CuAlSe2 [P42/m], neutral Se vacancy, 32-atom cell / r2SCAN meta-GGA / average outward relaxation of the first-neighbor shell around the defect -0.177 Å / max. displacement of host atoms 0.756 Å
Sn6Sb2TeSe3 [P-1], S substituting for Se (site 2 of 2), 1 in 9 / optB88-vdW (remark: doubtful: the cells may differ in a second way, such as a distortion that only some of them made, so their differences needn't come from the stated change) / near-Fermi-level density of states (DOS, window half-width ≈ 0.4 eV) 0.412 states/eV per atom
CrMnO₆Ti [P312] / DFT-LDA (remark: not the ground state; doubtful: it includes the strain energy of another functional's geometry) / excess enthalpy over a mechanical mixture of P3̄1m TiMn₂O₆ and P3̄1m TiCr₂O₆ 15.85 meV/atom
hexagonal B₂Mg / DFT (PBEsol) / formation enthalpy -0.13 eV atom⁻¹ [expt.: formation enthalpy = -55.66 kJ/mol (calorimetry)]
CeGe₂Rh₂ (100) [I4/mmm], slab thickness = 8.2 Å / HISS (remark: doubtful: it includes the strain energy of another functional's geometry) / surface energy per unit area 1.62 J m-2
KAgF6 [R-3m], Cd substituting for Ag, 1 in 4 / HSE06 hybrid DFT (remark: doubtful: it includes the strain energy of another functional's geometry) / substitution energy 0.66 eV
OSrTeZn (100) [Cmc2₁], slab thickness = 8.5 Å / HSE06 hybrid DFT / EA 2.24 eV
Ba₂BiNbO₆ (010) [C2/m], slab thickness = 9.0 Å / HSE06 hybrid DFT / average nearest-neighbour interatomic distance 2.135 Å / separation of the film's two opposite outermost atomic planes 8.437 Å / minimum atomic pair distance r_min 1.838 Å
CuIn₂Ni₂ (112̄0) [P3m1], slab thickness = 8.4 Å / r2SCAN meta-GGA / surface energy per unit area 1.14 J m-2
ordered PbS₀.₈₇₅Se₀.₁₂₅ [Cmmm], chlorine-on-sulfur substitution (site 2 of 3), 1-in-14 replacement / HSE06 hybrid DFT / theoretical largest eigenvalue gap in the neighborhood of the Fermi level 0.714 eV / theoretical ε(lowest unoccupied) − ε(highest occupied) 0.000 eV
AlGa₄In₂Sb₇ [Imm2] / HSE12s / theoretical largest eigenvalue gap in the neighborhood of the Fermi level 0.696 eV / theoretical ε(lowest unoccupied) − ε(highest occupied) 0.696 eV
Cu₂P₂Th (112̄0) [P3̄m1], slab thickness = 7.9 Å / HSE12s / theoretical Eg 0.78 eV
MnS₂, two-dimensional crystal / HSE06 hybrid DFT / ionization potential (IP) 6.07 eV
AsInP₂Se₆ [P2₁] / r2SCAN meta-GGA / formation enthalpy -0.17 eV atom⁻¹
LaGaSe2 [Pmn21], neutral Ga vacancy, 32-atom cell / r2SCAN meta-GGA / average outward relaxation of the first-neighbor shell around the defect 0.031 Å / max. displacement of host atoms 0.282 Å
rock-salt InN, sodium-on-indium substitution, 1-in-16 replacement / r2SCAN meta-GGA / unit cell dimension a 4.657 Å / ⟨d⟩ from the doped site to its 6 NNs 2.447 Å / volume change per atom 0.100 %